Ti₂In₂O₇ [C2/m, no. 12]
functional: Boltzmann equation in r2SCAN
wave-like tunneling fraction of the lattice thermal conductivity at 300 K from the Boltzmann transport equation with r2SCAN: 6.46 %
maximum-to-minimum directional phonon thermal conductivity ratio at 300 K from the r²SCAN functional: 1.11
smallest principal value of the lattice thermal conductivity tensor at 300 K calculated with the r²SCAN functional: 5.87 W m-1 K-1
r2SCAN average phonon linewidth-to-frequency ratio at 300 K: 3.2 %
average κ_L at 300 K (BTE, r2SCAN): 6.17 W m-1 K-1

La₄O₄SeS₂ [Amm2, no. 38]
functional: Boltzmann equation in r2SCAN
wave-like tunneling fraction of the lattice thermal conductivity at 300 K from the Boltzmann transport equation with r2SCAN: 3.05 %
κ_ph anisotropy ratio (max/min, 300 K, r2SCAN-BTE): 2.07
κ_lat along the lowest-conductivity axis (T = 300 K, BTE, r²SCAN): 3.87 W m-1 K-1
average relative linewidth ⟨Γ/ω⟩ at 300 K from the r2SCAN phonon Boltzmann equation: 1.79 %
average κ_L at 300 K (BTE, r2SCAN): 6.28 W m-1 K-1
isotropically averaged lattice contribution to the thermal conductivity for a crystallite size of 20 nm at 300 K (DFT, r2SCAN): 2.62 W m-1 K-1

Ge2SeS [P21/m]
functional: Boltzmann equation in r2SCAN+rVV10
wave-like tunneling fraction of the lattice thermal conductivity at 300 K from the Boltzmann transport equation with r2SCAN: 2.00 %
κ_ph anisotropy ratio (max/min, 300 K, r2SCAN-BTE): 6.73
κ_lat along the lowest-conductivity axis (T = 300 K, BTE, r²SCAN): 1.24 W m-1 K-1
average relative linewidth ⟨Γ/ω⟩ at 300 K from the r2SCAN phonon Boltzmann equation: 1.30 %
average lattice thermal conductivity at 300 K (r2SCAN+rVV10): 4.26 W m-1 K-1

CaAl2O4 [P21/c]
functional: Boltzmann equation in r2SCAN
wave-like tunneling fraction of the lattice thermal conductivity at 300 K from the Boltzmann transport equation with r2SCAN: 30.57 %
κ_ph anisotropy ratio (max/min, 300 K, r2SCAN-BTE): 1.15
average relative linewidth ⟨Γ/ω⟩ at 300 K from the r2SCAN phonon Boltzmann equation: 2.15 %

BaZnOTe [P63mc]
functional: Boltzmann equation in r2SCAN
wave-like tunneling fraction of the lattice thermal conductivity at 300 K from the Boltzmann transport equation with r2SCAN: 1.30 %
κ_ph anisotropy ratio (max/min, 300 K, r2SCAN-BTE): 2.38
κ_lat along the lowest-conductivity axis (T = 300 K, BTE, r²SCAN): 2.25 W m-1 K-1
average relative linewidth ⟨Γ/ω⟩ at 300 K from the r2SCAN phonon Boltzmann equation: 2.04 %
lattice thermal conductivity (κ_xx + κ_yy + κ_zz)/3 at 300 K in r2SCAN: 4.3 W m-1 K-1

Hf₂Zn₃O₇ [Cmc2₁, no. 36]
functional: Boltzmann equation in r2SCAN
wave-like tunneling fraction of the lattice thermal conductivity at 300 K from the Boltzmann transport equation with r2SCAN: 17.00 %
κ_ph anisotropy ratio (max/min, 300 K, r2SCAN-BTE): 1.06
smallest principal value of the lattice thermal conductivity tensor at 300 K calculated with the r²SCAN functional: 3.28 W m-1 K-1
average relative linewidth ⟨Γ/ω⟩ at 300 K from the r2SCAN phonon Boltzmann equation: 3.02 %
average κ_L at 300 K (BTE, r2SCAN): 3.39 W m-1 K-1

GaCdCuS₃ [Cm, no. 8]
functional: Boltzmann equation in r2SCAN
wave-like tunneling fraction of the lattice thermal conductivity at 300 K from the Boltzmann transport equation with r2SCAN: 1.54 %
κ_ph anisotropy ratio (max/min, 300 K, r2SCAN-BTE): 1.35
κ_lat along the lowest-conductivity axis (T = 300 K, BTE, r²SCAN): 5.36 W m-1 K-1
average relative linewidth ⟨Γ/ω⟩ at 300 K from the r2SCAN phonon Boltzmann equation: 2.40 %
lattice thermal conductivity (κ_xx + κ_yy + κ_zz)/3 at 300 K in r2SCAN: 6.2 W m-1 K-1

scheelite-type HfGeO₄
functional: Boltzmann equation in r2SCAN
wave-like tunneling fraction of the lattice thermal conductivity at 300 K from the Boltzmann transport equation with r2SCAN: 3.00 %
κ_ph anisotropy ratio (max/min, 300 K, r2SCAN-BTE): 1.42
smallest principal value of the lattice thermal conductivity tensor at 300 K calculated with the r²SCAN functional: 9.70 W m-1 K-1
average relative linewidth ⟨Γ/ω⟩ at 300 K from the r2SCAN phonon Boltzmann equation: 1.10 %
average κ_L at 300 K (BTE, r2SCAN): 12.45 W m-1 K-1

Zn₂SiS₄ [I4̄2m, no. 121]
functional: Boltzmann equation in r2SCAN
wave-like tunneling fraction of the lattice thermal conductivity at 300 K from the Boltzmann transport equation with r2SCAN: 0.74 %
κ_ph anisotropy ratio (max/min, 300 K, r2SCAN-BTE): 1.38
κ_lat along the lowest-conductivity axis (T = 300 K, BTE, r²SCAN): 11.87 W m-1 K-1
average relative linewidth ⟨Γ/ω⟩ at 300 K from the r2SCAN phonon Boltzmann equation: 1.56 %
average κ_L at 300 K (BTE, r2SCAN): 13.38 W m-1 K-1

brownmillerite GaScSr₂O₅
functional: Boltzmann equation in r2SCAN
wave-like tunneling fraction of the lattice thermal conductivity at 300 K from the Boltzmann transport equation with r2SCAN: 18.94 %
κ_ph anisotropy ratio (max/min, 300 K, r2SCAN-BTE): 1.03
smallest principal value of the lattice thermal conductivity tensor at 300 K calculated with the r²SCAN functional: 3.05 W m-1 K-1
average relative linewidth ⟨Γ/ω⟩ at 300 K from the r2SCAN phonon Boltzmann equation: 3.25 %
average κ_L at 300 K (BTE, r2SCAN): 3.11 W m-1 K-1

TaIrO₄ [I4₁md, no. 109]
functional: Boltzmann equation in r2SCAN
wave-like tunneling fraction of the lattice thermal conductivity at 300 K from the Boltzmann transport equation with r2SCAN: 3.20 %
κ_ph anisotropy ratio (max/min, 300 K, r2SCAN-BTE): 1.13
κ_lat along the lowest-conductivity axis (T = 300 K, BTE, r²SCAN): 12.73 W m-1 K-1
average relative linewidth ⟨Γ/ω⟩ at 300 K from the r2SCAN phonon Boltzmann equation: 1.22 %
average κ_L at 300 K (BTE, r2SCAN): 13.86 W m-1 K-1
isotropically averaged lattice contribution to the thermal conductivity for a crystallite size of 20 nm at 300 K (DFT, r2SCAN): 4.53 W m-1 K-1

Ca2AsCl [R-3m]
functional: Boltzmann equation in r2SCAN+rVV10
wave-like tunneling fraction of the lattice thermal conductivity at 300 K from the Boltzmann transport equation with r2SCAN: 8.66 %
κ_lat anisotropy (most conductive over least conductive direction) at T = 300 K in r2SCAN with a dispersion correction: 1.43
κ_lat along the lowest-conductivity axis (T = 300 K, r2SCAN+rVV10): 1.23 W m-1 K-1
mode-averaged phonon linewidth normalized by frequency at 300 K in r2SCAN with van der Waals corrections: 5.1 %
average κ_L at 300 K (BTE, r2SCAN): 1.59 W m-1 K-1

HgCu₂SiS₄ [Pmn2₁, no. 31]
functional: Boltzmann equation in r2SCAN+rVV10
wave-like tunneling fraction of the lattice thermal conductivity at 300 K from the Boltzmann transport equation with r2SCAN: 9.00 %
κ_ph anisotropy ratio (max/min, 300 K, r2SCAN-BTE): 1.34
κ_lat along the lowest-conductivity axis (T = 300 K, BTE, r²SCAN): 1.32 W m-1 K-1
average relative linewidth ⟨Γ/ω⟩ at 300 K from the r2SCAN phonon Boltzmann equation: 3.60 %
average κ_L at 300 K (BTE, r2SCAN): 1.55 W m-1 K-1

Ga₂CaN₂ [R3̄m, no. 166]
functional: Boltzmann equation in r2SCAN
wave-like tunneling fraction of the lattice thermal conductivity at 300 K from the Boltzmann transport equation with r2SCAN: 0.73 %
κ_ph anisotropy ratio (max/min, 300 K, r2SCAN-BTE): 1.13
κ_lat along the lowest-conductivity axis (T = 300 K, BTE, r²SCAN): 20.64 W m-1 K-1
average relative linewidth ⟨Γ/ω⟩ at 300 K from the r2SCAN phonon Boltzmann equation: 1.22 %
average κ_L at 300 K (BTE, r2SCAN): 22.48 W m-1 K-1

La2MgGeO6 [R-3]
functional: Boltzmann equation in r2SCAN
wave-like tunneling fraction of the lattice thermal conductivity at 300 K from the Boltzmann transport equation with r2SCAN: 12.41 %
κ_ph anisotropy ratio (max/min, 300 K, r2SCAN-BTE): 1.39
smallest principal value of the lattice thermal conductivity tensor at 300 K calculated with the r²SCAN functional: 2.73 W m-1 K-1
average relative linewidth ⟨Γ/ω⟩ at 300 K from the r2SCAN phonon Boltzmann equation: 2.88 %
average κ_L at 300 K (BTE, r2SCAN): 3.09 W m-1 K-1

chalcopyrite ZnSiAs₂ [I4̄2d, no. 122]
functional: Boltzmann equation in r2SCAN
wave-like tunneling fraction of the lattice thermal conductivity at 300 K from the Boltzmann transport equation with r2SCAN: 1.00 %
κ_ph anisotropy ratio (max/min, 300 K, r2SCAN-BTE): 1.08
κ_lat along the lowest-conductivity axis (T = 300 K, BTE, r²SCAN): 20.90 W m-1 K-1
average relative linewidth ⟨Γ/ω⟩ at 300 K from the r2SCAN phonon Boltzmann equation: 0.50 %
lattice thermal conductivity (κ_xx + κ_yy + κ_zz)/3 at 300 K in r2SCAN: 22.01 W m-1 K-1
lab value: thermal conductivity = 14 W/(m K) (300 K)

Ca₆N₃IBr₂ [P3̄m1, no. 164]
functional: Boltzmann equation in r2SCAN
wave-like tunneling fraction of the lattice thermal conductivity at 300 K from the Boltzmann transport equation with r2SCAN: 4.52 %
κ_ph anisotropy ratio (max/min, 300 K, r2SCAN-BTE): 2.16
κ_lat along the lowest-conductivity axis (T = 300 K, BTE, r²SCAN): 2.46 W m-1 K-1
average relative linewidth ⟨Γ/ω⟩ at 300 K from the r2SCAN phonon Boltzmann equation: 2.77 %
average κ_L at 300 K (BTE, r2SCAN): 4.36 W m-1 K-1
isotropically averaged lattice contribution to the thermal conductivity for a crystallite size of 20 nm at 300 K (DFT, r2SCAN): 2.46 W m-1 K-1

TiSrTeO₆ [P312, no. 149]
functional: Boltzmann equation in r2SCAN
wave-like tunneling fraction of the lattice thermal conductivity at 300 K from the Boltzmann transport equation with r2SCAN: 3.10 %
κ_ph anisotropy ratio (max/min, 300 K, r2SCAN-BTE): 1.71
κ_lat along the lowest-conductivity axis (T = 300 K, BTE, r²SCAN): 4.02 W m-1 K-1
r2SCAN average phonon linewidth-to-frequency ratio at 300 K: 1.8 %
lattice thermal conductivity (κ_xx + κ_yy + κ_zz)/3 at 300 K in r2SCAN: 5.93 W m-1 K-1

LaGaTeO6 [P-31c]
functional: Boltzmann equation in r2SCAN
wave-like tunneling fraction of the lattice thermal conductivity at 300 K from the Boltzmann transport equation with r2SCAN: 5.07 %
κ_ph anisotropy ratio (max/min, 300 K, r2SCAN-BTE): 1.27
κ_lat along the lowest-conductivity axis (T = 300 K, BTE, r²SCAN): 5.92 W m-1 K-1
average relative linewidth ⟨Γ/ω⟩ at 300 K from the r2SCAN phonon Boltzmann equation: 1.51 %
lattice thermal conductivity (κ_xx + κ_yy + κ_zz)/3 at 300 K in r2SCAN: 6.98 W m-1 K-1

IrLiK₃O₄ [C2/c, no. 15]
functional: Boltzmann equation in r2SCAN
wave-like tunneling fraction of the lattice thermal conductivity at 300 K from the Boltzmann transport equation with r2SCAN: 20.23 %
r2SCAN average phonon linewidth-to-frequency ratio at 300 K: 4.4 %

Ti₂BaO₅ [C2, no. 5]
functional: Boltzmann equation in r2SCAN
wave-like tunneling fraction of the lattice thermal conductivity at 300 K from the Boltzmann transport equation with r2SCAN: 25.79 %
maximum-to-minimum directional phonon thermal conductivity ratio at 300 K from the r²SCAN functional: 1.33
smallest principal value of the lattice thermal conductivity tensor at 300 K calculated with the r²SCAN functional: 2.32 W m-1 K-1
r2SCAN average phonon linewidth-to-frequency ratio at 300 K: 3.7 %
average κ_L at 300 K (BTE, r2SCAN): 2.73 W m-1 K-1
lab value: thermal conductivity = 0.0302 W/(cm K) (328.3 K)

LN-type SnZnO₃
functional: Boltzmann equation in r2SCAN
wave-like tunneling fraction of the lattice thermal conductivity at 300 K from the Boltzmann transport equation with r2SCAN: 5.09 %
κ_ph anisotropy ratio (max/min, 300 K, r2SCAN-BTE): 1.14
smallest principal value of the lattice thermal conductivity tensor at 300 K calculated with the r²SCAN functional: 7.70 W m-1 K-1
average relative linewidth ⟨Γ/ω⟩ at 300 K from the r2SCAN phonon Boltzmann equation: 2.31 %
average κ_L at 300 K (BTE, r2SCAN): 8.06 W m-1 K-1

chalcopyrite LiGaTe2 [I-42d]
functional: Boltzmann equation in r2SCAN+rVV10
wave-like tunneling fraction of the lattice thermal conductivity at 300 K from the Boltzmann transport equation with r2SCAN: 1.42 %
κ_ph anisotropy ratio (max/min, 300 K, r2SCAN-BTE): 1.36
κ_lat along the lowest-conductivity axis (T = 300 K, BTE, r²SCAN): 5.28 W m-1 K-1
average relative linewidth ⟨Γ/ω⟩ at 300 K from the r2SCAN phonon Boltzmann equation: 1.01 %
average κ_L at 300 K (BTE, r2SCAN): 5.91 W m-1 K-1

AlAgGeTe₄ [I4̄, no. 82]
functional: Boltzmann equation in r2SCAN+rVV10
wave-like tunneling fraction of the lattice thermal conductivity at 300 K from the Boltzmann transport equation with r2SCAN: 1.86 %
κ_ph anisotropy ratio (max/min, 300 K, r2SCAN-BTE): 1.01
κ_lat along the lowest-conductivity axis (T = 300 K, BTE, r²SCAN): 2.48 W m-1 K-1
average relative linewidth ⟨Γ/ω⟩ at 300 K from the r2SCAN phonon Boltzmann equation: 1.47 %
average κ_L at 300 K (BTE, r2SCAN): 2.48 W m-1 K-1

Al₂GeSe [I4̄2d, no. 122]
functional: Boltzmann equation in r2SCAN+rVV10
wave-like tunneling fraction of the lattice thermal conductivity at 300 K from the Boltzmann transport equation with r2SCAN: 1.12 %
κ_ph anisotropy ratio (max/min, 300 K, r2SCAN-BTE): 1.07
κ_lat along the lowest-conductivity axis (T = 300 K, BTE, r²SCAN): 22.77 W m-1 K-1
average relative linewidth ⟨Γ/ω⟩ at 300 K from the r2SCAN phonon Boltzmann equation: 0.74 %
average lattice thermal conductivity at 300 K (r2SCAN+rVV10): 23.8 W m-1 K-1

VCe₃O₆ [R3̄, no. 148]
functional: Boltzmann equation in r2SCAN
wave-like tunneling fraction of the lattice thermal conductivity at 300 K from the Boltzmann transport equation with r2SCAN: 5.67 %
r2SCAN average phonon linewidth-to-frequency ratio at 300 K: 1.7 %

dolomite-type CaSnB₂O₆
functional: Boltzmann equation in r2SCAN
wave-like tunneling fraction of the lattice thermal conductivity at 300 K from the Boltzmann transport equation with r2SCAN: 2.30 %
κ_ph anisotropy ratio (max/min, 300 K, r2SCAN-BTE): 1.88
smallest principal value of the lattice thermal conductivity tensor at 300 K calculated with the r²SCAN functional: 6.84 W m-1 K-1
average relative linewidth ⟨Γ/ω⟩ at 300 K from the r2SCAN phonon Boltzmann equation: 1.25 %
average κ_L at 300 K (BTE, r2SCAN): 10.85 W m-1 K-1

rutile SnO2 [P42/mnm]
functional: Boltzmann equation in r2SCAN
wave-like tunneling fraction of the lattice thermal conductivity at 300 K from the Boltzmann transport equation with r2SCAN: 0.33 %
κ_ph anisotropy ratio (max/min, 300 K, r2SCAN-BTE): 1.53
κ_lat along the lowest-conductivity axis (T = 300 K, BTE, r²SCAN): 39.22 W m-1 K-1
average relative linewidth ⟨Γ/ω⟩ at 300 K from the r2SCAN phonon Boltzmann equation: 0.67 %
lattice thermal conductivity (κ_xx + κ_yy + κ_zz)/3 at 300 K in r2SCAN: 46.1 W m-1 K-1
lab value: thermal conductivity = 0.311 W/(cm K) (ceramic, 315 K, 98 wt% SnO2, bulk density 6.5 g/cm3)

InZn₂PN₄ [Pmn2₁, no. 31]
functional: Boltzmann equation in r2SCAN
wave-like tunneling fraction of the lattice thermal conductivity at 300 K from the Boltzmann transport equation with r2SCAN: 0.53 %
κ_ph anisotropy ratio (max/min, 300 K, r2SCAN-BTE): 1.33
κ_lat along the lowest-conductivity axis (T = 300 K, BTE, r²SCAN): 23.59 W m-1 K-1
average relative linewidth ⟨Γ/ω⟩ at 300 K from the r2SCAN phonon Boltzmann equation: 0.91 %
lattice thermal conductivity (κ_xx + κ_yy + κ_zz)/3 at 300 K in r2SCAN: 28.8 W m-1 K-1

BaGa2As2 [P2/m]
functional: Boltzmann equation in r2SCAN
wave-like tunneling fraction of the lattice thermal conductivity at 300 K from the Boltzmann transport equation with r2SCAN: 5.92 %
κ_ph anisotropy ratio (max/min, 300 K, r2SCAN-BTE): 1.60
κ_lat along the lowest-conductivity axis (T = 300 K, BTE, r²SCAN): 2.45 W m-1 K-1
average relative linewidth ⟨Γ/ω⟩ at 300 K from the r2SCAN phonon Boltzmann equation: 1.35 %
average κ_L at 300 K (BTE, r2SCAN): 3.17 W m-1 K-1

SrNaAs [P6̄2m, no. 189]
functional: Boltzmann equation in r2SCAN+rVV10
wave-like tunneling fraction of the lattice thermal conductivity at 300 K from the Boltzmann transport equation with r2SCAN: 5.33 %
κ_ph anisotropy ratio (max/min, 300 K, r2SCAN-BTE): 1.34
κ_lat along the lowest-conductivity axis (T = 300 K, BTE, r²SCAN): 2.50 W m-1 K-1
average relative linewidth ⟨Γ/ω⟩ at 300 K from the r2SCAN phonon Boltzmann equation: 1.25 %
average κ_L at 300 K (BTE, r2SCAN): 2.78 W m-1 K-1

CdCN₂ [R3̄m, no. 166]
functional: Boltzmann equation in r2SCAN
wave-like tunneling fraction of the lattice thermal conductivity at 300 K from the Boltzmann transport equation with r2SCAN: 8.00 %
κ_ph anisotropy ratio (max/min, 300 K, r2SCAN-BTE): 1.66
smallest principal value of the lattice thermal conductivity tensor at 300 K calculated with the r²SCAN functional: 5.50 W m-1 K-1
average relative linewidth ⟨Γ/ω⟩ at 300 K from the r2SCAN phonon Boltzmann equation: 4.60 %
average κ_L at 300 K (BTE, r2SCAN): 6.75 W m-1 K-1